L12 Co3Ta [Pm-3m]; PET-OMat-S (machine-learned potential) (remark: without LO-TO splitting); maximum zone-center phonon frequency (no LO-TO splitting) 245 cm-1
ordered Zn0.5Cd0.5O [P4/mmm], (100) plane strained biaxially by +2.4%; DFT-LDA (remark: without LO-TO splitting); maximum zone-center phonon frequency (no LO-TO splitting) 455 cm-1
Al2RhRu [P4/mmm], +2% strain along the [110] axis, no transverse cell relaxation; DFT (PBE) (remark: without LO-TO splitting); maximum zone-center phonon frequency (no LO-TO splitting) 363 cm-1
B2 ScAl [Pm-3m], -1.5% biaxial strain in the (001) plane, other dimensions held; MACE-MPA-0 (machine-learned potential) (remark: without LO-TO splitting); maximum zone-center phonon frequency (no LO-TO splitting) 293 cm-1
C7GeSi4 [P-6]; PET-MAD-S 1.6+D3(BJ) (machine-learned potential) (remark: doubtful: it relaxed to a cell whose proportions differ from the given one's by over 8%; without LO-TO splitting); maximum zone-center phonon frequency (no LO-TO splitting) 1182 cm-1
rocksalt titanium nitride, (001) plane strained biaxially by +0.75%; AM05 (remark: without LO-TO splitting); maximum zone-center phonon frequency (no LO-TO splitting) 545 cm-1
hcp cadmium [P63/mmc], +2.25% strain along the [11-20] axis, no transverse cell relaxation; DFT (PBE) (remark: without LO-TO splitting); maximum zone-center phonon frequency (no LO-TO splitting) 125 cm-1
ZrSi3Ge4 [P3m1]; SevenNet-0 (machine-learned potential) (remark: doubtful: it relaxed to a cell whose proportions differ from the given one's by over 8%; without LO-TO splitting); maximum zone-center phonon frequency (no LO-TO splitting) 439 cm-1
2H-tungsten diselenide [P63/mmc], (0001) plane strained biaxially by -2%; GFN1-xTB (tight binding) (remark: without LO-TO splitting); maximum zone-center phonon frequency (no LO-TO splitting) 318 cm-1 [experiment: unstrained WSe2 (P63/mmc): highest zone-centre phonon = 310 cm⁻¹ (resonant Raman scattering)]
AgCu3Ni2Sn2 [R3m]; PET-OMat-S (machine-learned potential) (remark: without LO-TO splitting); maximum zone-center phonon frequency (no LO-TO splitting) 192 cm-1
zincblende Si0.5Ge0.5, (001) plane strained biaxially by -2.25%; Tersoff (force field) (remark: without LO-TO splitting); maximum zone-center phonon frequency (no LO-TO splitting) 467 cm-1 [experiment: Si0.5Ge0.5 (diamond-type random alloy, Fd-3m): highest zone-centre phonon = 490 cm⁻¹ (film, 300 K, Raman scattering)]
BaGeMg [F-43m]; SevenNet-l3i5 (machine-learned potential) (remark: without LO-TO splitting); maximum zone-center phonon frequency (no LO-TO splitting) 175 cm-1